Computed values

We ran r2SCAN on G-phase Mn<sub>6</sub>Ni<sub>16</sub>Si<sub>7</sub> and found that its volume is 11.6 Å3/atom. In the lab, Mn6Ni16Si7 (Fm-3m) shows a volume of 11.96 Å³/atom (diffraction).